monoclinic In3GaAs4 (Cm, #8) | vdW-DF-cx (remark: doubtful: it includes the strain energy of another functional's geometry) | energy of formation -0.2 eV per atom
tetragonal TiTaAgCu2 (I4mm, #107) | DFT-r2SCAN | energy of formation 0.1 eV per atom
orthorhombic Ca2ZrSnO6 (Pmm2, #25) | MACE-MPA-0 (machine-learned potential) | energy of formation -2.8 eV per atom
AuAg8In2Sb (Amm2) | MACE-MPA-0 (machine-learned potential) | energy of formation 0.0 eV per atom
monoclinic Al4PAs3 (Cm, #8) | DFT-PBE | energy of formation -0.5 eV per atom
monoclinic ZrTiH4 (C2/m, #12) | DFT-PBEsol | energy of formation -0.7 eV per atom
tetragonal ZnGeO2 (P4/nmm, #129) | rVV10 | energy of formation -1.2 eV per atom
monoclinic BaCaTi2O6 (Cm, #8) | DFT-PBE | energy of formation -3.1 eV per atom
rhombohedral lead zirconate titanate 50/50 (R3m, #160) | BLYP | energy of formation -2.6 eV per atom
rhombohedral Cr7PtO12 (R-3, #148) | PBE+U | energy of formation -1.9 eV per atom
YLuSi2O7 (C2) | RPBE (remark: doubtful: it includes the strain energy of another functional's geometry) | energy of formation -3.0 eV per atom
orthorhombic Ta3Mn2Ga6 (Pmmn, #59) | DFT-PBE | energy of formation -0.2 eV per atom
monoclinic CrHfCN (Cm, #8) | DFT-PBEsol | energy of formation -0.9 eV per atom
trigonal PdPtSe2 (P-3m1, #164) | MACE-MPA-0 (machine-learned potential) | energy of formation -0.2 eV per atom
orthorhombic TiTaNbMo3 (Cmm2, #35) | revPBE (remark: doubtful: it includes the strain energy of another functional's geometry) | energy of formation 0.0 eV per atom
monoclinic HfSnO4 (P2/c, #13) | DFT-PBE (remark: doubtful: it includes the strain energy of another functional's geometry) | energy of formation -2.5 eV per atom
monoclinic Ge2SSe (Pm, #6) | PET-OMat-S (machine-learned potential) (remark: doubtful: it includes the strain energy of another functional's geometry) | energy of formation -0.2 eV per atom
orthorhombic perovskite potassium metaniobate, Pm starting geometry | DFT-r2SCAN (remark: doubtful: it includes the strain energy of another functional's geometry) | energy of formation -2.8 eV per atom [experiment: formation enthalpy = -1336 kJ/mol (orthorhombic perovskite, powder, 298 K, oxide melt solution calorimetry with thermochemical cycle)]
Ta2SiGe (Immm) | PET-OMAD-S (machine-learned potential) | energy of formation -0.2 eV per atom
Co3Sn2S2 (R-3m), spins ferromagnetic | DFT-PBE (remark: doubtful: it includes the strain energy of another functional's geometry) | energy of formation -0.3 eV per atom
monoclinic W4S3Se4Te (Cm, #8) | rev-vdW-DF2 | energy of formation -0.6 eV per atom
rhombohedral Li2TaNbO6 (R-3, #148) | DFT (LDA) | energy of formation -3.0 eV per atom
triclinic Ga4PAs2Sb (P1, #1), ordered, space group P1, 60% unlike pairs | DFT-PBEsol | energy of formation -0.3 eV per atom
monoclinic TiMnSi2 (P21, #4) | PET-OMat-S (machine-learned potential) | energy of formation -0.5 eV per atom
monoclinic AlGaN2 (Cm, #8) | DFT (LDA) | energy of formation -1.4 eV per atom
tetragonal PbSnHf2O6 (P4/mmm, #123) | DFT-PBEsol (remark: doubtful) | energy of formation -2.6 eV per atom
monoclinic AgCrZrTe4 (P2/m, #10) | DFT-PBEsol (remark: doubtful: it includes the strain energy of another functional's geometry) | energy of formation -0.4 eV per atom
orthorhombic BaPbZr2O6 (Amm2, #38) | SevenNet-0 (machine-learned potential) | energy of formation -2.9 eV per atom
rhombohedral Ga3InO6 (R3, #146) | DFT-r2SCAN | energy of formation -2.0 eV per atom
rhombohedral In3AlO6 (R3, #146) | DFT (LDA) (remark: doubtful: it includes the strain energy of another functional's geometry) | energy of formation -2.1 eV per atom
monoclinic FeTi2S3Se (Cm, #8) | DFT-PBEsol | energy of formation -1.2 eV per atom
monoclinic monostrontium ruthenate (C2/m, #12) | DFT (LDA) (remark: doubtful: it includes the strain energy of another functional's geometry) | energy of formation -2.1 eV per atom